Computed values

1. PbSnO2 [P4mm], nanosheet, 2L: rev-vdW-DF2 cleavage energy Ecl 0.6 J m-2
2. platinum disulphide [P-3m1], nanosheet, 1-layer slab: DFT-PBE IP 6.3 eV
3. SrPbTi2O6 [I4mm], Nb substituting for Ti, 1 in 6: DFT-PBE unit-cell parameter a 5.622 Å, c-axis length 7.960 Å, average distance from the dopant site to its 5 nearest neighbors 1.996 Å, change in average atomic volume -2.128 %
4. Cs2HfCl6 [Fm-3m], (111) surface, 6.0 Å film: DFT-PBEsol IP 6.9 eV
5. YTeCl [P63mc], (11-20) surface, 8.5 Å film: HSE06@PBE calculated min. direct gap 2.937 eV
6. CaLa [P4/mmm]: PET-OMat-S (machine-learned potential) atomic volume 40 Å^3/atom
7. alpha-GeTe [R3m], neutral Ge-on-Te antisite, under -1.5% of biaxial strain in the (0001) plane, 32-atom cell, Ge-rich: DFT-PBE formation energy 1.0 eV
8. KInS2 [I-42d], (110) facet, thickness t = 5.1 Å: DFT-PBE IP 5.1 eV
9. Ta2Se5 [Pmmn], nanosheet, 2L: HSE06@PBE calculated min. direct gap 1.601 eV
10. chalcopyrite ZnSnP2 [I-42d], (110) surface, 7.9 Å film: DFT-PBEsol IP 5.2 eV; vs observed: ZnSnP2 (I-42d): ionisation energy = 5.2 eV
11. InAlNSb [R3m], (11-20) facet, thickness t = 3.8 Å: DFT-PBE surface energy 0.3 J m-2
12. ordered SnS1.25Te0.5Se0.25 [Cm]: hybrid DFT (HSE06) calculated Eg 0.0 eV
13. ordered Sn0.5Ge0.5Se0.5Te0.5 [Cm], (010) facet, thickness t = 4.2 Å: DFT-PBEsol surface energy 0.3 J m-2
14. Hf2CSi [Pmn21], (100) surface, 4.8 Å film: DFT-PBE WF 3.2 eV
15. LiCuO2 [C2/m]: DFT-PBE Hill shear modulus 39.07 GPa, Young's modulus (Voigt–Reuss–Hill average) 100.7 GPa, Poisson's ratio (Voigt–Reuss–Hill average) 0.288, longitudinal sound velocity vl (polycrystalline) 5.508 km s⁻¹, aggregate shear-wave velocity VS 3.003 km s⁻¹, θD from elastic constants 465.7 K
16. CuAu-type NaBi, (110) facet, thickness t = 4.8 Å: PET-MAD-S 1.6 (machine-learned potential) surface energy 0.2 J m-2
17. stannite Cu2HgSiTe4 [I-42m], Al incorporated on the Si sublattice, 1-in-4 replacement: revPBE (remark: doubtful: it includes the strain energy of another functional's geometry) ΔE_sub -1.0 eV
18. K5SrCaP3 [I-4m2]: MACE-MPA-0+D3(BJ) (machine-learned potential) Hill shear modulus 16.73 GPa, Young's modulus (Voigt–Reuss–Hill average) 41.52 GPa, ω_max(Γ) of the simulation cell 229.5 cm-1, Poisson's ratio (Voigt–Reuss–Hill average) 0.241, longitudinal sound velocity vl (polycrystalline) 4.632 km s⁻¹, aggregate shear-wave velocity VS 2.707 km s⁻¹
19. ordered Ta0.5Nb0.5S2 [P2/m], nanosheet, 1-layer slab: optB88-vdW (remark: doubtful: it includes the strain energy of another functional's geometry) formation energy per atom -1.2 eV per atom
20. WVS4 [P-6m2]: DFT (r2SCAN) electronic density of states near the Fermi level (within about 0.4 eV) 0.159 states/eV per atom, spin polarization around the Fermi energy -37.59 %, maximum spin magnetic moment on a single atom 0.843 Bohr magnetons
21. LaAgO2 [R-3m], (11-20) facet, thickness t = 3.8 Å: DFT-PBE calculated Eg 2.7 eV
22. FeCoNi [Imm2], (010) facet, thickness t = 3.5 Å: SevenNet-0 (machine-learned potential) surface energy 2.0 J m-2
23. RbLaAu4O8 [I-4]: HSE06@PBE calculated width of the largest electronic gap close to EF 3.150 eV, calculated HOMO-LUMO gap 3.150 eV
24. B4N2PAs [P3m1]: SevenNet-0 (machine-learned potential) (remark: doubtful: it relaxed to a cell whose proportions differ from the given one's by over 8%) compression modulus 320 GPa